GLLB-SC run on monoclinic Ga3P2N (Cc), uniaxially strained by +3% along [100] finished: electron band mass = 0.14 mₑ
MACE-MPA-0 (machine-learned potential) run on rhombohedral Ba2HgB2O6 (R-3m), under an applied pressure of 2.5 GPa finished: V/N = 14 Å³/atom
optB86b-vdW run on tetragonal Mg3Na2P2S (P4/mmm), fixed Mg3Ag2P2S cell finished: DOS near E_F (about ±0.2 eV) = 0.219 states/eV per atom
PBEsol run on hexagonal WC (P6_3mc) finished: V/N = 12 Å³/atom; vs measured: WC (P-6m2): volume 10.38 Å³/atom (300 K, diffraction)
non-SCC DFTB+LJ (tight binding) run on h-BN (remark: doubtful) finished: reciprocal of the direction-averaged inverse hole effective mass = 0.951 mₑ
PBEsol run on monoclinic Y2Sc3N5 (C2/m), uniaxially strained by -3% along [100] finished: longest Y bond length in the first coordination shell = 2.435 Å, mean ε_trans = 0.649 %
PBEsol run on rhombohedral CdZn3S2Se2 (R3m), +1.2% isotropic strain within the (11-20) plane finished: V/N = 22 Å³/atom
Stillinger-Weber (force field) run on 4H-ZnS (P6_3mc), ε_biax = -2.25% in the (0001) plane, all other strains zero finished: strain energy = 14.36 meV per atom, half-trace of the in-plane stress tensor (compression negative) = -6.182 GPa